Within DFT-PBEsol, Hg4S2SeTe in P-4m2 (remark: without LO-TO splitting) is found to have a highest Γ-point phonon frequency of 236 cm⁻¹.

Within DFT-PBEsol, PtPd5 in Cmmm, no. 65 (remark: without LO-TO splitting) is found to have a highest Γ-point phonon frequency of 225 cm⁻¹.

Si3CGe2 in I-4m2, no. 119 (-2.4% uniaxial deformation along [110]) was studied in DFT-PBEsol (remark: without LO-TO splitting), where its highest Γ-point phonon frequency equals 579 cm⁻¹.

Cd4SSe3 in Pmn21, no. 31 (under an applied pressure of 3 GPa) was studied in PET-OMAD-S (machine-learned potential) (remark: without LO-TO splitting), where its highest Γ-point phonon frequency equals 291 cm⁻¹.

MgZn3Se3Te in Amm2 was studied in DFT (r2SCAN) (remark: without LO-TO splitting), where its highest Γ-point phonon frequency equals 286 cm⁻¹.

Within DFT-PBEsol, CdCo3O4 in R-3m, no. 166 (remark: not the ground state; without LO-TO splitting) is found to have a highest Γ-point phonon frequency of 422 cm⁻¹.

Within DFT (LDA), AgCl in P63mc, no. 186 (remark: without LO-TO splitting) is found to have a highest Γ-point phonon frequency of 224 cm⁻¹. As measured, AgCl (Fm-3m) has a highest zone-centre phonon of 105 cm⁻¹ (290 K, far-infrared reflection).

ZrTaFe2 in P4/mmm, no. 123 was studied in DFT-PBEsol (remark: without LO-TO splitting), where its highest Γ-point phonon frequency equals 234 cm⁻¹.

Within DFT-PBEsol, NaCaLuH6 in P-6, no. 174 (under an applied pressure of 5 GPa) (remark: without LO-TO splitting) is found to have a highest Γ-point phonon frequency of 1303 cm⁻¹.

Within DFT-PBEsol, CsRbCd2P2 in P4mm, no. 99 (remark: without LO-TO splitting) is found to have a highest Γ-point phonon frequency of 247 cm⁻¹.

Within hybrid DFT (HSE06), Li2CdSiSe4 in I-4, no. 82 (-2.4% uniaxial deformation along [100], cell otherwise fixed) (remark: without LO-TO splitting) is found to have a highest Γ-point phonon frequency of 426 cm⁻¹.

MgHgTe2 in I-42d (at 3 GPa) was studied in DFT (r2SCAN) (remark: without LO-TO splitting), where its highest Γ-point phonon frequency equals 284 cm⁻¹.

Within PET-MAD-S 1.6 (machine-learned potential), Li2SrCaBi2 in P-3m1, no. 164 (remark: without LO-TO splitting) is found to have a highest Γ-point phonon frequency of 354 cm⁻¹.

wurtzite CdS (-1.5% uniaxial deformation along [1-100]) was studied in Stillinger-Weber (force field) (remark: without LO-TO splitting), where its highest Γ-point phonon frequency equals 387 cm⁻¹. As measured, CdS (F-43m) has a highest zone-centre phonon of 246 cm⁻¹ (film, 4.1 nm, 100 K, in situ resonant Raman).

VWCN in R-3m was studied in SevenNet-l3i5 (machine-learned potential) (remark: without LO-TO splitting), where its highest Γ-point phonon frequency equals 779 cm⁻¹.

LaIrPt in Imma was studied in DFT (r2SCAN) (remark: without LO-TO splitting), where its highest Γ-point phonon frequency equals 199 cm⁻¹.